Simulation summary

At the WC level, half-Heusler ZrCoSb (F-43m) shows an orientationally averaged effective hole mass (harmonic average) of 1.259 m₀.
At the SevenNet-0 (machine-learned potential) level, rhombohedral Bi₂PtSnO₆ (#148) shows a lowest q = 0 optical phonon frequency ν_opt (minus sign if imaginary) of -99.71 cm^-1.
According to DFT (PBEsol), SbTe3 (R3m) has a density of 6.943 g/cm³, an avg. NN distance rNN of 3.094 angstrom, a lattice parameter a of 4.120 angstrom, a length of lattice vector c of 24.62 angstrom and an average nearest-neighbor distance at the 6-coordinate Sb site of 3.068 angstrom.
At the DFT (LDA) level, orthorhombic Sn₂SiGeO₈ (#71) (remark: doubtful: it includes the strain energy of another functional's geometry) shows a formation energy per atom of -2.19 eV/atom.
At the DFT (r2SCAN) level, cubic CdZnSc₄O₈ (#216) (pressure: 20 GPa) shows a lattice parameter a of 8.601 angstrom, a density of 5.069 g/cm³, an avg. NN distance rNN of 2.013 angstrom and an average nearest-neighbor distance at the 6-coordinate Sc site of 2.062 angstrom.
At the DFT (r2SCAN) level, NaBiS2 (I41/amd) (+3% biaxial strain in the (001) plane, other dimensions held) shows a calculated E_gap of 1.09 eV. Experimentally, NaBiS2 (alloy, Fm-3m) has a band gap of 1.4 eV (nanostructure, optical absorption).
According to GFN1-xTB (tight binding), R8 Si has a polycrystalline shear wave velocity of 4.360 km/s and a θD from elastic constants of 531.5 K. Experimentally, Si (Fd-3m) has a transverse speed of sound of 5.84 km/s (approximate, anisotropic) and a Debye temperature of 645 K (compiled low-temperature limit).
At the DFT (PBE) level, trigonal MgCdSSe (#156) (-1.2% biaxial strain parallel to (101̄0)) shows an energy difference ΔE with respect to the unstrained lattice of 1.871 meV per atom and an average of the two in-plane principal stresses (tension taken as positive) of -0.867 GPa.